PBEsol+U gives TiNH in F4̄3m a calculated bandgap of 0.8 eV. PBEsol predicts that InVO4 in F-43m has an atomic volume of 26 Å³ per atom. When InVO4 (Cmcm) is measured, the volume is 13.53 Å³/atom (diffraction). MACE-MPA-0 (machine-learned potential) predicts that FeCo₄Ge₃ in P4/mmm has an elastic stiffness constant C44 of 62.59 GPa and a VRH Poisson's ratio of 0.376. HSE06 gives Ti₂ZrNi₄Sb₄ in I4̄2m a calculated minimum direct band gap of 1.377 eV. PET-MAD-S 1.6 (machine-learned potential) gives CuAgCd2Ga2Se6 in P1 an atomic volume of 25 Å³ per atom. r²SCAN+SOC predicts that Mg₄RhPd₂Au in R3̄m (uniaxial strain ∥ [0001]: +1%) has a near-Fermi-level density of states (DOS, window half-width ≈ 0.2 eV) of 0.402 states/eV per atom, a ΔE vs. the undeformed cell of 0.783 meV atom⁻¹ and a σ (uniaxial, tension positive) of 1.608 GPa. rVV10 predicts that PtN₂O₂ in R3̄m (pressure: 2 GPa) (remark: without LO-TO splitting) has a maximum zone-center phonon frequency (no LO-TO splitting) of 2416 cm^-1. LDA gives CuCdZnO₃ in P3̄m1 a magnetization M of 0.2 μ_B/atom.